How well do first-principles methods describe LuNi (Pnma)?

Formation energy. Calculations give -0.45 eV/atom with AM05, -0.599 eV/atom with BLYP, -0.342 eV/atom with LAK, -0.604 eV/atom with B3LYP, -0.49 eV/atom with DFT-PBE, -0.504 eV/atom with DFT (LDA), -0.439 eV/atom with PBE0, -0.56 eV/atom with optB88-vdW, -0.442 eV/atom with DFT-HSE06, -0.438 eV/atom with r²SCAN+D4, -0.453 eV/atom with DFT-r2SCAN, -0.481 eV/atom with OFR2, -0.402 eV/atom with MS2 and -0.45 eV/atom with r²SCAN+rVV10. Experiment gives -95 kJ/mol, or -0.49 eV per atom (formation enthalpy, give or take 0.023, by high-temperature direct synthesis calorimetry) and -94.59 kJ/mol, or -0.4902 eV/atom (formation enthalpy, powder, high-temperature direct synthesis calorimetry).